{"compound": "C2 Hf1 Nb1(11-20)", "space_group": "P-6m2", "system": "6.4 Å slab", "method": "DFT (PBE)", "WF [eV]": 3.7}
{"compound": "Al4 Au1 Cu1(110)", "space_group": "Cmme", "system": "8.8 Å slab", "method": "DFT (PBEsol)", "WF [eV]": 4.4}
{"compound": "NbMo2", "space_group": "P-3m1", "system": "(10-10) surface, 15.5 Å film", "method": "DFT (r2SCAN)", "WF [eV]": 4.0}
{"compound": "NaFeAs", "space_group": "P4/nmm", "system": "(100) surface, 9.8 Å film", "method": "DFT (PBEsol)", "remark": "doubtful", "WF [eV]": 3.1, "observed": "NaFeAs (P4/nmm): work function = 2.45 eV (on the (001) face, by laser photoemission, on a cleaved crystal)"}
{"compound": "epsilon-tantalum mononitride(10-10)", "space_group": "P-62m", "system": "7.5 Å slab", "method": "DFT (PBEsol)", "WF [eV]": 4.4, "observed": "TaN (phase not stated): work function = 4.3 eV (film, approximate, gate metal)"}
{"compound": "zirconium diphosphide(010)", "space_group": "Pnma", "system": "7.0 Å slab", "method": "DFT (PBEsol)", "WF [eV]": 4.5}
{"compound": "D022 TiAl3", "space_group": "I4/mmm", "system": "(100) surface, 7.6 Å film", "method": "DFT (r2SCAN)", "WF [eV]": 4.4}
{"compound": "Al2 Co1 Ni1(001)", "space_group": "P2_1", "system": "4.6 Å slab", "method": "vdW-DF2", "WF [eV]": 4.0}
{"compound": "CaGe", "system": "(001) film, about 8 Å thick, with La for the outermost Ca", "method": "DFT (LDA)", "WF [eV]": 2.9}
{"compound": "S8 Sn1 Ti3", "system": "ultrathin sheet", "method": "DFT (PBEsol)", "WF [eV]": 6.2}
{"compound": "Ir1 Si2 Ti1(010)", "space_group": "Pmc2_1", "system": "4.6 Å slab", "method": "DFT (PBEsol)", "WF [eV]": 4.8}
{"compound": "rutile VO2", "space_group": "P42/mnm", "system": "(100) surface, 9.1 Å film", "method": "DFT (LDA)", "remark": "doubtful", "WF [eV]": 6.0, "observed": "VO2 (P21/c): work function = 4.81 eV"}
{"compound": "Se4 Ta1 W1", "space_group": "Cm", "system": "ultrathin sheet, 2-layer stack", "method": "PBE+D3(BJ)", "WF [eV]": 5.3}
{"compound": "C54 titanium digermanide(100)", "space_group": "Fddd", "system": "6.2 Å slab", "method": "revPBE", "WF [eV]": 3.9}
{"compound": "LiLaSb2", "space_group": "P4/nmm", "system": "(100) surface, 4.3 Å film", "method": "DFT (PBEsol)", "WF [eV]": 3.9}
{"compound": "ordered W0.5Mo0.5Te2", "space_group": "Pmn2_1", "system": "ultrathin sheet, 2-layer stack", "method": "r2SCAN+D3(BJ)", "WF [eV]": 4.7}
{"compound": "ordered GaP0.5Sb0.5(11-20)", "space_group": "R-3m", "system": "7.4 Å slab", "method": "RPBE+D3", "WF [eV]": 4.1}
{"compound": "ordered Sn0.25Si0.75(001)", "space_group": "Pmma", "system": "hydrogen-terminated film, 11.4 Å thick", "method": "revPBE", "WF [eV]": 3.8}
{"compound": "Hf1 N3 Zr2(001)", "space_group": "I4/mmm", "system": "20.6 Å slab", "method": "DFT (LDA)", "WF [eV]": 2.5}
{"compound": "Fe5 Ni1(010)", "space_group": "Cmmm", "system": "3.9 Å slab", "method": "DFT (PBE)", "WF [eV]": 4.6}
{"compound": "Mo1 Si8 Ta2 W1(010)", "space_group": "Cmm2", "system": "4.0 Å slab", "method": "DFT (r2SCAN)", "WF [eV]": 4.5}
{"compound": "Ge1 Ni1 Si1", "system": "slab model of the (110) surface, t ≈ 8 Å, outermost Si atoms replaced with Ti", "method": "DFT (PBEsol)", "WF [eV]": 4.2}
{"compound": "zirconium dodecaboride(001)", "space_group": "Fm-3m", "system": "3.7 Å slab", "method": "DFT (r2SCAN)", "WF [eV]": 6.1}
{"compound": "Cu2 Hf1 Sc1(110)", "space_group": "P4/mmm", "system": "9.0 Å slab", "method": "DFT (PBE)", "WF [eV]": 3.7}